Calculated properties

- AgCuSn [F-43m], on the lattice of AgCuAl: GGA-PBEsol density of states within about 0.2 eV of the Fermi level 0.318 states/eV per atom, mean Fermi velocity 12.75 10⁵ m/s, Drude plasma energy (mean over directions) 9.116 eV, resistivity times mean free path, ρλ (mean over directions) 7.641 10⁻¹⁶ Ω m²
- HfSiC$_2$ [P3m1], [1-100] axis strained uniaxially by +1%: DFT-LDA hole mass (harmonic mean over directions) 1.032 m_e, energy relative to the unstrained cell 0.807 meV/atom, uniaxial stress, positive in tension 2.078 GPa
- tetragonal TiH$_2$: r²SCAN resistivity from phonons at 300 K (in the basal plane) 23.13 μΩ cm, resistivity from phonons at 300 K (along c) 21.54 μΩ cm, electron-phonon coupling constant λ 0.243, electrons' mean free path at 300 K 7.793 nm [experiment: TiH2 (Fm-3m): resistivity = 71 μΩ cm (polycrystal, 298 K, AC impedance at 10 Hz)]
- NiAg [I41/amd]: GGA-PBEsol density of states within about 0.2 eV of the Fermi level 1.216 states/eV per atom, mean Fermi velocity 2.180 10⁵ m/s, spin polarisation near the Fermi level -56.16 %, largest spin moment on one atom 0.265 μB
- D022 TaAl$_3$: r²SCAN volume 15.7 Å³ per atom [experiment: volume = 15.75 Å³/atom (293 K, diffraction)]
- wurtzite InN, P = 3 GPa: HSEsol calculated smallest direct gap 0.765 eV [experiment: InN (P63mc) at ambient pressure: band gap = 0.7 eV (300 K, direct)]
- B2 AuZn [Pm-3m]: revPBE density of states within about 0.2 eV of the Fermi level 0.244 states/eV per atom, mean Fermi velocity 15.20 10⁵ m/s
- Ga2AlAs2Sb [I-4m2]: GGA-PBEsol shear modulus (Hill average) 36.81 GPa, Young's modulus (Hill average) 92.47 GPa, elastic constant C11 120.4 GPa, elastic constant C12 24.37 GPa, elastic constant C13 46.05 GPa
- ScInN$_2$ [P3m1]: GGA-PBEsol (remark: without LO-TO splitting) top optical phonon 561 cm⁻¹
- BeWO4 [F-43m]: GGA-PBEsol elastic Debye temperature 347.9 K
- ScGaN$_2$ [P3m1], +2% (0001) biaxial strain, out-of-plane dimension fixed: GGA-PBEsol energy relative to the unstrained cell 10.79 meV/atom, mean in-plane stress, positive in tension 6.989 GPa
- GeSiC$_2$ [R3m], (11-20) biaxial strain, ε = -2.4%: GGA-PBEsol bulk modulus 216 GPa
- HfNbSi$_2$ [P4/mmm]: optB86b-vdW density of states within about 0.2 eV of the Fermi level 0.629 states/eV per atom, mean Fermi velocity 3.952 10⁵ m/s
- antifluorite Rb$_2$Se [Fm-3m], +1.5% (001) biaxial strain, out-of-plane dimension fixed: PBE+D3(BJ)+SOC calculated smallest direct gap 1.956 eV
- cubic CaF$_2$, [001] axis strained uniaxially by +1.5%: HSE06@PBE calculated band gap 9.40 eV [experiment: unstrained CaF2 (Fm-3m): band gap = 12.6 eV]
- Al$_3$PN$_2$ [I-4m2]: GGA-PBEsol volume 13.2 Å³ per atom